Computed values

AlB2-type titanium diboride was studied in DFT (r2SCAN), where its ρph(300 K) in the ab plane equals 6.397 μΩ-cm, its phonon-limited resistivity along the c axis at 300 K equals 8.086 μΩ-cm, its e-ph coupling constant equals 0.126 and its electron MFP at 300 K equals 37.46 nm. In experiments on it, the resistivity is 6.7 μΩ cm (single crystal, 298 K, 16.5 and 90 deg to growth axis) and the resistivity is 6.5 μΩ cm (single crystal, along c, 293 K).
rock-salt titanium monocarbide (space group Fm-3m) (+1.2% (001) biaxial strain) was studied in DFT (PBEsol), where its ρph(300 K) in the ab plane equals 13.76 μΩ-cm, its phonon-limited resistivity along the c axis at 300 K equals 13.08 μΩ-cm, its e-ph coupling constant equals 0.207 and its electron MFP at 300 K equals 20.36 nm. In experiments on unstrained TiC (NaCl type, Fm-3m), the resistivity is 52 μΩ cm (298 K). In experiments on unstrained TiC (face-centred cubic, Fm-3m), the resistivity is 68 μΩ cm (298 K).
TiTaGe2 (space group P4mm) (lattice parameters set to TiMoGe2 values) was studied in DFT (PBEsol), where its ρph(300 K) in the ab plane equals 10.10 μΩ-cm, its phonon-limited resistivity along the c axis at 300 K equals 28.44 μΩ-cm, its e-ph coupling constant equals 0.365 and its electron MFP at 300 K equals 7.766 nm.
3R-calcium disilicide was studied in DFT (r2SCAN) (remark: doubtful), where its ρph(300 K) in the ab plane equals 49.90 μΩ-cm, its phonon-limited resistivity along the c axis at 300 K equals 33.12 μΩ-cm, its e-ph coupling constant equals 0.157 and its electron MFP at 300 K equals 15.19 nm. When CaSi2 (R-3m) is measured, the resistivity is 33.2 μΩ cm (3-layer polytype, polycrystal, 273 K).
aluminium (ε_[001] = +1%, uniaxial) was studied in DFT (PBEsol), where its ρph(300 K) in the ab plane equals 2.390 μΩ-cm, its phonon-limited resistivity along the c axis at 300 K equals 2.359 μΩ-cm, its e-ph coupling constant equals 0.416 and its electron MFP at 300 K equals 22.65 nm. In the lab, unstrained Al (Fm-3m) shows a resistivity of 2.8 μΩ cm (bulk value) and an electron–phonon coupling constant of 0.38 (by McMillan's formula). In the lab, unstrained Al (fcc, Fm-3m) shows a resistivity of 2.82 μΩ cm (293 K).
Na2Zn (space group I4/mcm) was studied in DFT (PBEsol) (remark: doubtful), where its ρph(300 K) in the ab plane equals 16.40 μΩ-cm, its phonon-limited resistivity along the c axis at 300 K equals 4.537 μΩ-cm, its e-ph coupling constant equals 0.310 and its electron MFP at 300 K equals 16.85 nm.
Within DFT (PBEsol), AlMoC2 (space group P-6m2) (lattice parameters set to AlNbC2 values) is found to have a ρph(300 K) in the ab plane of 19.40 μΩ-cm, a phonon-limited resistivity along the c axis at 300 K of 36.52 μΩ-cm and an electron MFP at 300 K of 8.353 nm.
fluorite-type AuGa2 (+3% (001) biaxial strain) was studied in DFT (r2SCAN), where its ρph(300 K) in the ab plane equals 9.972 μΩ-cm, its phonon-limited resistivity along the c axis at 300 K equals 12.09 μΩ-cm, its e-ph coupling constant equals 0.591 and its electron MFP at 300 K equals 10.37 nm. In the lab, unstrained AuGa2 (Fm-3m) shows a resistivity of 13 μΩ cm (295 K, quoted from Jan et al.) and a resistivity of 12.9 μΩ cm (293 K, quoted from Jan and Pearson). In the lab, unstrained AuGa2 (fluorite, Fm-3m) shows an electron–phonon coupling constant of 0.442 (single crystal, by McMillan's formula, from measured Tc, assuming mu* = 0.1).